First-principles data

o-MAX AlMo2TiC2 was studied in r2SCAN, where its fraction of the positive contribution to thermal expansion canceled by modes with negative Grüneisen parameters at 300 K (r2SCAN) equals 0.00 % and its mean linear thermal expansion coefficient at 300 K within the full quasi-harmonic approximation (r2SCAN) equals 7.0 ×10⁻⁶ K⁻¹. Measurements on it find a linear thermal expansion coefficient of 9 10⁻⁶/K (polycrystal, 98.3% dense, 350 to 1100 K).
A (100)-oriented surface of OsNiLa2O6 (P21/c, monoclinic) was studied in r2SCAN, where its surface energy per unit area equals 1.35 J m⁻².
Rh4Sc3 (R-3, rhombohedral) was studied in r2SCAN+rVV10, from the optical spectrum, where its Drude plasma energy ħω_p equals 2.83 eV.
BiYLa (P4/nmm, tetragonal) was studied in r2SCAN, where its maximum atomic magnetic moment μ_max equals 0.19 μB, its spontaneous magnetization equals 0.02 T and its Fermi-level spin polarization magnitude equals 42 %.